With HSE06, we obtain for Co2Rh3Al3 [P4/mmm, tetragonal] an enthalpy of formation of -0.88 eV atom⁻¹.

With r2SCAN, we obtain for Cu2CdGeS2Te2 [Fmm2] (+1.5% uniaxial strain along [001]) an average volume per atom of 24.1 Å³ per atom.

With PBEsol, we obtain for LuAgS2 [I41md] (at 1.5 GPa) a harmonic average of the effective mass of holes over crystal directions of 0.510 mₑ.

With PET-MAD-S 1.6 (machine-learned potential), we obtain for ZnSnBr6 [R-3, rhombohedral] a Voigt–Reuss–Hill shear modulus of 14.44 GPa, a VRH-averaged elastic modulus E of 37.21 GPa, an elastic stiffness constant C11 of 44.27 GPa, an elastic stiffness constant C12 of 15.23 GPa, an elastic stiffness constant C13 of 21.26 GPa and an elastic stiffness constant C33 of 67.17 GPa.

Calculations on In5AlP5Sb [Pmm2] (+2% uniaxial strain along [100]) with r2SCAN yield a m_e* of 0.08 mₑ.

With r2SCAN, we obtain for K2TiN2 [P-3m1, trigonal] ((0001)-plane biaxial strain: +2.4%) an out-of-plane strain normal to (0001) of -0.413 %.

Calculations on CuAlS2 [P4_2/m, tetragonal] with DD-r²SCANH yield a computed smallest valence-to-conduction band gap at the same k-point of 5.322 eV. In the lab, CuAlS2 (chalcopyrite, I-42d) shows a band gap of 3.49 eV (direct).

With r²SCAN+D3(BJ)-ATM, we obtain for Mg4Te2I3Br [Cm, monoclinic] a frequency of the lowest Γ-point optical mode (negative values denote imaginary frequencies) of 48.62 1/cm, a relative permittivity ε_r (electronic contribution, averaged over directions) of 4.728 and a static refractive index n(0) averaged over directions of 2.174.

Calculations on Ge2Sn7C3 [Cm, monoclinic] with optB88-vdW yield a DOS within ~0.4 eV of E_F of 0.309 states/eV per atom.

With r²SCAN+D3(BJ), we obtain for C14H12Br4 [P-1, triclinic] (under 0.5 GPa pressure) a m_e* of 0.97 mₑ.

With PBEsol, we obtain for double perovskite Sr2AlTaO6 an average volume per atom of 11.8 Å³ per atom.

Calculations on KYbBr3 [Pm-3m] (+0.75% biaxial strain in the (111) plane) with HSE06 yield a m_e* of 0.37 mₑ.

With MS1, we obtain for MoTi2S4Se2 [P-3m1, trigonal] (remark: doubtful: it includes the strain energy of another functional's geometry) an enthalpy of formation of -0.99 eV atom⁻¹.

Calculations on MgTiPt6 [P4/mmm, tetragonal] with HSE06 yield a computed band gap of 0.00 eV.

With PBEsol, we obtain for SmB5C [P4mm, tetragonal] (ε_biax = +1% in the (001) plane, all other strains zero) a net spin moment of 0.85 μB per atom.

Calculations on Ti3Cu4 [I4/mmm, tetragonal] with OFR2 yield a DOS within ~0.2 eV of E_F of 0.426 states/eV per atom, a DOS spin polarization near E_F of -4.45 % and a largest single-site spin moment (m_max) of 0.358 Bohr magnetons. When it is measured, the ordered moment is 0.17 μB (single crystal, for Ti, 5 K, single-crystal neutron diffraction).

Calculations on IrRu7 [Fm-3m, cubic] with MS-B86bl (remark: doubtful: it includes the strain energy of another functional's geometry) yield an enthalpy of formation of 0.06 eV atom⁻¹.

With TM, we obtain for Ga2Al2AsSb3 [C2, monoclinic] (remark: doubtful: the cell isn't fully relaxed) an average volume per atom of 27.0 Å³ per atom.

Calculations on CrAl [Fd-3m, cubic] with WC yield a computed band gap of 0.48 eV.

Calculations on Mg2MnCl6 [C2/m, monoclinic] (spins antiparallel between neighbouring (010) planes) with r²SCAN+rVV10 yield a ρ of 2.648 g/cc and a mean NN distance of 2.498 Å.

With r²SCAN-L, we obtain for H2CdF4 [C2/m, monoclinic] a harmonic average of the effective mass of holes over crystal directions of 2.912 mₑ.

Calculations on C16H12S2 [P2_1, monoclinic] with TASK yield a computed smallest valence-to-conduction band gap at the same k-point of 3.235 eV.

With mBEEF, we obtain for Zr3VN [C2/m] (remark: doubtful: it includes the strain energy of another functional's geometry) an enthalpy of formation of -0.64 eV atom⁻¹.

With HSE06+BSE, we obtain for MgInAlSe4 [I-4, tetragonal] a 589 nm refractive index with excitonic contributions included of 2.709.